AgAlCuGaTe4 (space group I-4) by optB88-vdW => ΔH_f -0.29 eV atom⁻¹
MgN2Si (space group R3m) by mBJ+SOC => calculated energy band gap 2.48 eV [measured: MgN2Si (wurtzite-type superstructure, orthorhombic, Pna21): band gap 5.6 eV (powder, X-ray absorption and emission spectroscopy)]
BaBi2Mn2 (space group I4/mmm), under 1.5 GPa by DFT-r2SCAN => lowest ω_opt(Γ) (< 0 if imaginary) 58.88 cm-1
ordered Hf0.5Ti0.5WO4 (space group Imm2), in the HfZr2TiO8 lattice by HSE12 => largest single-site spin moment (m_max) 0.864 μ_B
InGaV2As4 (space group Amm2) by DFT-PBEsol => calculated energy band gap 0.00 eV
O5Pt2SSi2 (space group Cm) by DFT-HSE06 => calculated energy band gap 2.24 eV
ScBiO4 (space group C2/c) by MS2 (remark: doubtful: it includes the strain energy of another functional's geometry) => ΔH_f -2.09 eV atom⁻¹
As4HgIn4S (space group R3m) by r²SCAN+D3(BJ) => average volume per atom 27.7 A^3/atom
Al2AsO8P (space group Cmmm) by r²SCAN+D3(BJ) => total (electronic + ionic) dielectric constant 11.5
O4SiZn2 phase III, +1% (010) biaxial strain by DD-PBE0 => calculated energy band gap 6.30 eV [measured: unstrained O4SiZn2 (willemite, R-3): band gap 5.4 eV]
CCo2 (space group Pnnm), uniaxial strain ε = +2.4% along [100] by DFT-HSE06 => calculated energy band gap 0.00 eV
NaCl-type GaTe, +1.5% (001) biaxial strain by DFT-r2SCAN => lowest ω_opt(Γ) (< 0 if imaginary) 43.72 cm-1
NiAs-type MgSe, +3% (0001) biaxial strain by DFT-r2SCAN => average volume per atom 21.5 A^3/atom
CN2Ta5V (space group P3m1) by DFT-r2SCAN => average volume per atom 13.1 A^3/atom
AlCu3O6Sc2 (space group C2/m) by PET-MAD-S 1.6 (machine-learned potential) => B_0 154 GPa
ordered Sn0.2Si0.8 (space group C2/m) by DFT-r2SCAN => volumetric mass density 3.381 g cm⁻³, average distance from each atom to its closest neighbor 2.394 Å, cell length a 13.29 Å, b 3.996 Å, lattice parameter c 9.819 Å, ∠(a, c) of the conventional cell 119.5 deg